Computed values

Formula & Symmetry & expt. & Functional & Remark & Result \\
\hline
β-FeSi₂ & - & mean speed of sound = 5.663 km/s (average sound velocity), Debye temperature = 630 K (0 K, calorimetric, heat capacity) & r2SCAN & - & B/G ratio 1.34; P-wave velocity V_P 8.81 km/s; speed of sound (transverse waves) 5.39 km/s; average speed of sound 5.95 km/s; Debye temp. 769 K; lower limit of lattice thermal conductivity 2.1 W m-1 K-1 \\
Y₄Co₃Cu & Pmm2, No. 25 & - & r2SCAN & metallic, and in good metals electrons carry most of the heat & B/G ratio 2.73; P-wave velocity V_P 4.15 km/s; speed of sound (transverse waves) 2.06 km/s; average speed of sound 2.31 km/s; Debye temp. 249 K; lower limit of lattice thermal conductivity 0.60 W m-1 K-1 \\
ZrSnS4 & Pmn21 & - & r2SCAN+rVV10 & - & G-modulus 20.1 GPa; modulus of elasticity 50.5 GPa; Poisson ratio 0.26; ρ 4.02 g/cm^3; bulk modulus (K) 26.4 GPa; elastic anisotropy index Aᵁ 5.0 \\
Na2PdTe2 & Cmc21 & - & r2SCAN+rVV10 & - & effective mass of holes in the c direction 0.52 m₀; hole effective mass along the b axis 0.95 m₀; hole mass along the a-axis 2.0 m₀ \\
K₃ThCl₇ & Cm, No. 8 & - & HSE06 & - & calculated smallest direct band-gap energy E_g,dir 6.04 eV; calculated band gap with SOC 6.00 eV; calculated minimum direct band gap with spin-orbit coupling 6.04 eV \\
Li₅CrBr₈ & Cmmm, No. 65 & - & r2SCAN with spin–orbit coupling & - & m_orb(Cr) for M ∥ b 0.016 μ_B; orbital moment per Cr atom (M ∥ c) 0.012 μ_B \\
K₃PaF₇ & Cm, No. 8 & - & r2SCAN shifted to the HSE06 gap & - & direct optical absorption onset E_onset at 1 μm⁻¹ 3.34 eV; calculated absorption onset energy minus bandgap 0.44 eV; direct optical absorption onset E_onset at 10 μm⁻¹ 5.13 eV; absorption coefficient at 589 nm from direct transitions 0.00 per μm; maximum theoretical PV efficiency for a 0.5-micrometer-thick absorber (direct absorption only) 1.0 % \\
LaPd4Ga6 & P-6m2 & - & r2SCAN & - & interband ε_2 at 3 eV 10; interband ε_2 at 5 eV 7.6 \\
V₃Cr & R3̄m, No. 166 & - & r2SCAN & - & Drude plasma frequency 4.42 eV; Fermi velocity v_F (rms) 3.46 ×10⁵ m/s; ρ_0 × λ 9.51 ×10⁻¹⁶ Ω m²; ħω_p,min 4.13 eV; ħω_p (max) 4.94 eV; electrical resistivity times electron mean free path (ρ·λ) for transport along the best axis 7.88 ×10⁻¹⁶ Ω m² \\
Ba₂Sb & Cmcm, No. 63 & - & r2SCAN+rVV10 & - & Drude plasma frequency 1.26 eV; Fermi velocity v_F (rms) 3.15 ×10⁵ m/s; ρ_0 × λ 102 ×10⁻¹⁶ Ω m²; ħω_p,min 1.16 eV; ħω_p (max) 1.31 eV; electrical resistivity times electron mean free path (ρ·λ) for transport along the best axis 89.5 ×10⁻¹⁶ Ω m² \\
Ag₂Cr₂TiSe₆ & P3̄1m, No. 162 & - & r2SCAN & - & first-neighbor distance r(Ti–Se) 2.56 Å; first-neighbor distance r(Cr–Se) 2.57 Å; first-neighbor distance r(Ag–Se) 2.83 Å \\
La₂Al₂Ge₃ & C2/m, No. 12 & - & r2SCAN & - & Drude plasma frequency 2.38 eV; Fermi velocity v_F (rms) 3.17 ×10⁵ m/s; ρ_0 × λ 30.1 ×10⁻¹⁶ Ω m²; ħω_p,min 1.99 eV; ħω_p (max) 2.76 eV; electrical resistivity times electron mean free path (ρ·λ) for transport along the best axis 23.3 ×10⁻¹⁶ Ω m² \\